| Formula | Space group | experiment | Theory | Result |
|---|---|---|---|---|
| monoclinic SbAsP2 | No. 8 | - | r2SCAN+rVV10 | CB effective mass mn* within the layers 0.82 m₀; m*_DOS (electrons) 0.72 m₀; effective density of states for electrons at room temperature 1.5e+19 per cm³; energy separation to the next conduction band 0.94 eV; effective hole mass 0.20 m₀; in-plane hole effective mass 0.14 m₀ |
| monoclinic MnC6N2H4Br2 | No. 4 | - | r2SCAN+rVV10 | CB effective mass mn* within the layers 5.7 m₀; m*_DOS (electrons) 5.4 m₀; effective density of states for electrons at room temperature 3.2e+20 per cm³; ΔE to next CB (same spin) 0.00 eV; effective hole mass 2.1 m₀; in-plane hole effective mass 1.4 m₀ |
| orthorhombic CrSCl | No. 59 | - | r2SCAN+rVV10 | CB effective mass mn* within the layers 0.38 m₀; m*_DOS (electrons) 2.7 m₀; effective density of states for electrons at room temperature 1.1e+20 per cm³; ΔE to next CB (same spin) 0.00 eV; energy separation to the opposite-spin conduction band minimum 1.02 eV; effective hole mass 0.92 m₀ |
| monoclinic NpHCl5 | No. 15 | - | r2SCAN+rVV10 | CB effective mass mn* within the layers 7.3 m₀; m*_DOS (electrons) 11 m₀; effective density of states for electrons at room temperature 9.4e+20 per cm³; ΔE to next CB (same spin) 0.00 eV; energy separation to the opposite-spin conduction band minimum 0.64 eV; effective hole mass 4.7 m₀ |
| triclinic cobalt tantalum fluoride (CoTa2F12) | No. 2 | - | r2SCAN+U+rVV10 | CB effective mass mn* within the layers 28 m₀; m*_DOS (electrons) 11 m₀; effective density of states for electrons at room temperature 9.6e+20 per cm³; ΔE to next CB (same spin) 0.45 eV; energy separation to the opposite-spin conduction band minimum 0.63 eV; effective hole mass 22 m₀ |
| triclinic CoSb2F12 | No. 2 | - | r2SCAN+U+rVV10 | CB effective mass mn* within the layers 0.75 m₀; m*_DOS (electrons) 0.75 m₀; effective density of states for electrons at room temperature 1.6e+19 per cm³; ΔE to next CB (same spin) 0.32 eV; in-plane hole effective mass 39 m₀; DOS effective mass m*_DOS (holes) 23 m₀ |
| triclinic Nb2SiTe4 | No. 2 | - | r2SCAN+rVV10 | CB effective mass mn* within the layers 0.31 m₀; m*_DOS (electrons) 0.79 m₀; effective density of states for electrons at room temperature 1.8e+19 per cm³; energy separation to the next conduction band 0.45 eV; effective hole mass 0.90 m₀; in-plane hole effective mass 0.76 m₀ |
| orthorhombic GeS | No. 62 | hole mass 1.59 m_e (orthorhombic layered, along b, 77 K, ARPES) | r2SCAN+rVV10 | CB effective mass mn* within the layers 0.85 m₀; m*_DOS (electrons) 0.77 m₀; effective density of states for electrons at room temperature 1.7e+19 per cm³; energy separation to the next conduction band 0.00 eV; effective hole mass 1.0 m₀; in-plane hole effective mass 1.6 m₀ |
| monoclinic Y(SH)2I | No. 11 | - | r2SCAN+rVV10 | CB effective mass mn* within the layers 0.64 m₀; m*_DOS (electrons) 0.84 m₀; effective density of states for electrons at room temperature 1.9e+19 per cm³; energy separation to the next conduction band 0.71 eV; effective hole mass 1.8 m₀; in-plane hole effective mass 1.9 m₀ |
| Tm(OH)2Cl | P21/m | - | r2SCAN+rVV10 | CB effective mass mn* within the layers 1.0 m₀; m*_DOS (electrons) 1.0 m₀; effective density of states for electrons at room temperature 2.7e+19 per cm³; energy separation to the next conduction band 0.72 eV; effective hole mass 1.5 m₀; in-plane hole effective mass 1.2 m₀ |
| orthorhombic ZrSnSeS3 | No. 31 | - | r2SCAN+rVV10 | CB effective mass mn* within the layers 0.36 m₀; m*_DOS (electrons) 1.8 m₀; effective density of states for electrons at room temperature 6.3e+19 per cm³; energy separation to the next conduction band 0.00 eV; effective hole mass 1.0 m₀; in-plane hole effective mass 3.2 m₀ |
| C6H14Cl2Na2O9S2 | C2/c | - | r2SCAN+rVV10 | CB effective mass mn* within the layers 1.1 m₀; m*_DOS (electrons) 2.4 m₀; effective density of states for electrons at room temperature 9.6e+19 per cm³; energy separation to the next conduction band 0.56 eV; effective hole mass 40 m₀; in-plane hole effective mass 29 m₀ |
| triclinic Cr3H9S2O15 | No. 1 | - | r2SCAN+U+rVV10 | CB effective mass mn* within the layers 8.2 m₀; m*_DOS (electrons) 4.8 m₀; effective density of states for electrons at room temperature 2.6e+20 per cm³; ΔE to next CB (same spin) 0.09 eV; effective hole mass 48 m₀; in-plane hole effective mass 43 m₀ |
| TiGeTe4 | Cmc21 | - | r2SCAN+rVV10 | CB effective mass mn* within the layers 0.54 m₀; m*_DOS (electrons) 1.1 m₀; effective density of states for electrons at room temperature 2.9e+19 per cm³; energy separation to the next conduction band 0.00 eV; effective hole mass 0.60 m₀; in-plane hole effective mass 0.53 m₀ |
| triclinic C28H24CoN4O10 | No. 2 | - | r2SCAN+rVV10 | CB effective mass mn* within the layers 3.1 m₀; m*_DOS (electrons) 6.5 m₀; effective density of states for electrons at room temperature 4.2e+20 per cm³; ΔE to next CB (same spin) 0.00 eV; DOS effective mass m*_DOS (holes) 14 m₀; Nv at room temperature 1.3e+21 per cm³ |
| MoO3-II | P21/m | - | r2SCAN+rVV10 | CB effective mass mn* within the layers 0.73 m₀; m*_DOS (electrons) 2.6 m₀; effective density of states for electrons at room temperature 1.1e+20 per cm³; energy separation to the next conduction band 0.05 eV; effective hole mass 1.8 m₀; in-plane hole effective mass 1.2 m₀ |